Calculated properties

C<sub>4</sub>H<sub>7</sub>BrINS<sub>2</sub> (space group Cc, no. 9), at 6 gigapascals | HSE06+D3(BJ) | theoretical VBM–CBM gap: 3.41 eV
Pb2La2ZnW2O12 (space group R-3) | HSE12s | theoretical VBM–CBM gap: 4.04 eV
CaZnOTe (space group P6<sub>3</sub>mc, no. 186) | DD-r2SCANH | theoretical VBM–CBM gap: 2.96 eV
NiRu7 (space group P-6m2) | mTASK | theoretical VBM–CBM gap: 0.00 eV
RuCo3Al4 (space group P4/mmm) | DFT-HSE06 | theoretical VBM–CBM gap: 0.00 eV
K2NaSbO4 (space group I-4) | DFT-HSE06 (remark: doubtful: it relaxed to a cell whose proportions differ from the given one's by over 8%) | theoretical VBM–CBM gap: 4.48 eV
BiTaO4 (space group P2/c) | r2SCAN+rVV10 | theoretical VBM–CBM gap: 3.09 eV [lab value: BiTaO4 (P-1): band gap 3.06 eV (powder, UV-vis diffuse reflectance)]
SrCoPdO<sub>6</sub> (space group P-31m, no. 162) | optPBE-vdW | theoretical VBM–CBM gap: 0.00 eV
CdTiVO<sub>4</sub> (space group Cm, no. 8), keeping the MnTiVO<sub>4</sub> lattice | EV93 | theoretical VBM–CBM gap: 0.00 eV
Hf<sub>2</sub>Ge (space group I4/mcm, no. 140), +1.6% isotropic strain within the (110) plane | DFT-r2SCAN | theoretical VBM–CBM gap: 0.00 eV [lab value: unstrained Hf2Ge (I4/mcm): band gap 0 eV (metallic, no gap)]
W<sub>2</sub>B<sub>3</sub> (space group Imm2, no. 44), +0.5% isotropic strain within the (100) plane | DFT-r2SCAN | theoretical VBM–CBM gap: 0.00 eV
TaPt2Al2Ge (space group I4/mmm) | HISS+SOC | theoretical VBM–CBM gap: 0.00 eV
Ba<sub>4</sub>AsI<sub>5</sub> (space group Immm, no. 71) | DFT-HSE06 | theoretical VBM–CBM gap: 2.20 eV
hexagonal CuS | HSE12 | theoretical VBM–CBM gap: 0.00 eV
antiperovskite Sr<sub>3</sub>SnO (space group Pm-3m, no. 221) | vdW-DF2 | theoretical VBM–CBM gap: 0.00 eV
CrRhGa (space group P3m1, no. 156) | rMGGAC (remark: doubtful) | theoretical VBM–CBM gap: 0.00 eV
Bi<sub>2</sub>S<sub>3</sub> (space group R-3m, no. 166), at 2 gigapascals | DFT-PBEsol | theoretical VBM–CBM gap: 0.00 eV [lab value: Bi2S3 (orthorhombic, Pnma) at ambient pressure: band gap 1.3 eV]
ZnSb<sub>2</sub> (space group P-3m1, no. 164) | HSEsol | theoretical VBM–CBM gap: 0.00 eV
Li4CoSn2S7 (space group C2) | DFT-HSE06 | theoretical VBM–CBM gap: 3.06 eV
TlAu<sub>2</sub>Sb (space group P4/mmm, no. 123) | HSE03 | theoretical VBM–CBM gap: 0.00 eV
ordered Sc<sub>0.25</sub>In<sub>0.25</sub>Al<sub>0.5</sub>N (space group Cmmm, no. 65), at 1.5 gigapascals | DFT-HSE06 | theoretical VBM–CBM gap: 3.13 eV
AgGa<sub>6</sub>Sn (space group Cmmm, no. 65), ordered variant in P4/mmm | BEEF-vdW | theoretical VBM–CBM gap: 0.00 eV
CsSbTe2 (space group R3m), +1.2% shear strain between [0001] and [11-20] | TASK | theoretical VBM–CBM gap: 1.24 eV
C28H20N2O2S2 (space group P21/c), at 1.5 GPa | r2SCAN+D3(BJ) | theoretical VBM–CBM gap: 1.23 eV
RbPbBr3 (space group R-3c) | DFT (LDA) | theoretical VBM–CBM gap: 2.04 eV
Ta<sub>3</sub>AgAu (space group Cm, no. 8) | DFT-HSE06 | theoretical VBM–CBM gap: 0.00 eV
BiGaCl<sub>6</sub> (space group R-3, no. 148) | RS-DDH | theoretical VBM–CBM gap: 3.97 eV
RuCo<sub>5</sub>Cu<sub>2</sub> (space group P-6m2, no. 187), shear strain of +1.12% between the [11-20] and [0001] directions | DFT-r2SCAN | theoretical VBM–CBM gap: 0.00 eV
C<sub>8</sub>H<sub>7</sub>NTe<sub>2</sub> (space group P2<sub>1</sub>, no. 4) | HSE06+D3 | theoretical VBM–CBM gap: 1.16 eV
Cs<sub>3</sub>SbBr<sub>6</sub> (space group Fm-3m, no. 225) | DFT-r2SCAN | theoretical VBM–CBM gap: 3.17 eV
HfPtSe2Te2 (space group P-3m1) | HSE12 | theoretical VBM–CBM gap: 0.00 eV
Ca<sub>3</sub>ScNSb<sub>2</sub> (space group Immm, no. 71), uniaxially strained by +1% along [010] | DFT-HSE06 | theoretical VBM–CBM gap: 0.39 eV